Computed values

| Formula | Space group | Case | expt. | Functional | Remark | Result |
|---|---|---|---|---|---|---|
| tungsten sulfide selenide (WSeS) | No. 164 | nanosheet, layer number N = 1 | - | PBE+D3(BJ) | - | mean distance to the nearest neighbour 2.455 Å; height between the outermost atoms 3.261 Å; lattice constant a 3.221 Å |
| orthorhombic zinc silicon nitride | No. 33 | (100)-oriented surface, 10.5 Å thick | - | DFT (PBEsol) | - | ionization energy 5.61 eV |
| AlInO₃ | No. 161 | (11-20)-oriented surface, 10.3 Å thick | - | HSE06@PBE | - | computed band gap 3.38 eV |
| PtS₂Se₂Sn | - | nanosheet | - | rev-vdW-DF2 | - | energy of mixing from SnPtS4 and SnPtSe4 as such sheets 16.70 meV/atom |
| rubidium hexafluoroarsenate(V) (RbAsF₆) | No. 148 | (11-20)-oriented surface, 3.8 Å thick | - | LAK | - | electron affinity 2.81 eV |
| Al₄GaSb₅ | No. 160 | point defect Vac_Ga×, supercell size: 40 atoms | - | DFT (PBEsol) | doubtful | net spin moment of the cell 0.237 μB; largest spin moment on one atom 0.035 μB |
| S₃SeSnTi | - | nanosheet | - | DFT (PBE) | - | mean distance to the nearest neighbour 2.488 Å; height between the outermost atoms 3.035 Å; lattice constant a 3.552 Å; lattice constant b 6.409 Å; mean distance from S to its 3 nearest neighbours 2.528 Å; mean distance from Se to its 3 nearest neighbours 2.678 Å |
| RuWO5 | Amm2 | under +0.75% of biaxial strain in the (100) plane (on the ordered crystal's own axes) | - | DFT (PBEsol) | - | lattice constant a 3.724 Å; lattice constant b 3.933 Å; lattice constant c 12.37 Å |
| Al₂N₅Sc₃ | No. 139 | - | - | SevenNet-0 (machine-learned potential) | - | formation energy -1.56 eV/atom |
| CaF2-type cobalt disilicide | - | (111)-oriented surface, 12.3 Å thick | - | vdW-DF-cx | doubtful: it includes the strain energy of another functional's geometry | surface energy 1.86 J/m2 |
| Pb2TiSnO6 | Amm2 | neutral O vacancy (site 5 of 5), 30-atom cell, from the pure elements | - | DFT (PBEsol) | - | formation energy 2.78 eV |
| indium(II) sulfide (InS) | - | nanosheet | - | HSE06 hybrid DFT | - | computed widest gap near the Fermi level 2.593 eV; computed gap between filled and empty levels 2.593 eV |
| InN₅Sc₂Y₂ | No. 8 | point defect Vac_Y× (site 2 of 2), 30-atom simulation cell, with respect to the elemental phases | - | PET-MAD-S 1.6 (machine-learned potential) | - | formation energy 9.05 eV |
| wurtzite CdSe | P63mc | (11-20) surface, 8.6 Å film | - | DFT (PBE) | doubtful: it includes the strain energy of another functional's geometry | surface energy 0.23 J/m2 |
| CaMnSi | No. 129 | - | ordered moment 3.27 μB (powder, for Mn, neutron diffraction) | r2SCAN meta-GGA | - | density of states within about 0.4 eV of the Fermi level 0.663 states/eV per atom; spin polarisation near the Fermi level -27.84 %; largest spin moment on one atom 2.623 μB |
| FeB-type lanthanum monosilicide | No. 62 | (010)-oriented surface, 4.0 Å thick | - | r2SCAN meta-GGA | - | ionization energy 2.62 eV |
| Ni₃Ta | No. 59 | - | volume 12.34 Å³/atom (diffraction) | DFT (PBE) | - | volume 12.4 Å³/atom |
| SrCuSb | P63/mmc | (11-20) surface, 4.5 Å film | - | DFT (PBEsol) | - | electron affinity 2.79 eV |
| CGe₆Sn | No. 156 | - | - | PBE+D3 | - | density of states within about 0.4 eV of the Fermi level 0.073 states/eV per atom |
| boron nitride (BN) | No. 42 | nanosheet, 5 monolayers | BN (cubic, F-43m): electron affinity -0.3 eV | DFT-LDA | - | electron affinity 2.00 eV |
| molybdenum monophosphide (MoP) | - | thin film exposing the (11-20) face, ≈10-Å-thick layer | - | DFT (PBEsol) | - | density of states within about 0.2 eV of the Fermi level 0.895 states/eV per atom |
| AlGa₃N₄ | No. 215 | - | Al0.25Ga0.75N (alloy, amorphous): optical gap 4.1 eV (film, from transmission cutoff near 300 nm, UV-visible transmission) | HSE06@PBE | - | computed widest gap near the Fermi level 3.652 eV; computed gap between filled and empty levels 3.652 eV |
| In17RuP12As6 | Cm | - | - | r²SCAN+rVV10 | - | computed widest gap near the Fermi level 0.303 eV; computed gap between filled and empty levels 0.000 eV |
| rhodium sesquisulfide (Rh₂S₃) | - | thin film exposing the (0001) face, ≈8-Å-thick layer | - | WC | - | ionization energy 5.16 eV |